DFT-r2SCAN gives CaCr2Se4 (P2/m, #10) (remark: the magnetic order is undecided) a net magnetic moment of 0.86 μB per atom.
DFT-HSE06 gives PdSnS (Pca21) a theoretical band gap of 0.39 eV.
DFT-HSE06 gives SnBr2 (Pnna, #52) a theoretical band gap of 2.89 eV. When SnBr2 (Pnma) is measured, the band gap is 3.4 eV (powder, 300 K, diffuse reflectance).
DFT-HSE06 predicts that TiSnO4 (Cmmm, #65) has a formation energy of -2.41 eV per atom.
DFT-r2SCAN predicts that Na2ZnSnO4 (P2/m, #10) has a static dielectric constant of 10.5.
r2SCAN+rVV10 gives Bi2Te2S (R3m, #160) a net magnetic moment of 0.00 μB per atom.
G0W0 with spin-orbit coupling predicts that MgCdSn2P4 (I-4, #82) has a theoretical band gap of 1.78 eV.
DFT-HSE06 predicts that enargite-type Cu3PS4 has a theoretical band gap of 2.48 eV.
PBE0 gives scheelite LaNbO4 a volume of 14.1 Å³ per atom. As measured, LaNbO4 (C2/c) has a volume of 13.85 Å³/atom (diffraction).
DFT-PBE gives V2BeAl4Si (Pmm2, #25) a density of 3.79 g/cm³, an energy above competing phases of 55 meV/atom, a cohesive energy of 4.34 eV/atom and a states at Fermi level of 0.17 per eV per atom.
HSE06+D3 gives NaBaBi (Pnma, #62) a theoretical band gap of 1.07 eV.
r2SCAN+D4 with independent particles and r2SCAN+D4's gap predicts that tungstenite (WS2) (P63/mmc, #194) has an electronic permittivity by independent particles of 11.54 and a spread of the onset of absorption between polarisations of 0.82 eV. Measurements on WS2 (3R, R3m) find an electronic permittivity of 6.8 (along c, from reflectance at 0.83 um, at liquid-nitrogen temperature).
phonons alone in r2SCAN, at 300 K predicts that LiPtH2 (P4/mmm) has a mean free path of electrons at 300 K in r2SCAN of 27.7 nm.
a learned potential, which relaxed it where DFT didn't predicts that YPt4Ge12 (Im-3, #204) has a volume, as a learned potential alone relaxes it of 18.56 Å³ per atom, a formation energy, as a learned potential alone relaxes it of -0.336 eV per atom and an energy above rivals, as a learned potential alone relaxes it of 60 meV per atom.
r2SCAN+rVV10 predicts that Pb3V2O8 (R-3m) has a density of 7.61 g/cm³, an energy above competing phases of 15 meV/atom and a cohesive energy of 5.32 eV/atom.
DFT-r2SCAN gives YRh2B2C (I4/mmm) a net magnetic moment of 0.00 μB per atom.